DFT results

- Sc6Co16Si7 [Fm-3m, #225]: r2SCAN atomic volume 13 Å^3/atom
- zinc orthoarsenate [C2/c, #15]: r2SCAN atomic volume 13 Å^3/atom; vs measured: Zn3(AsO4)2 (P21/c): volume 13.25 Å³/atom (diffraction)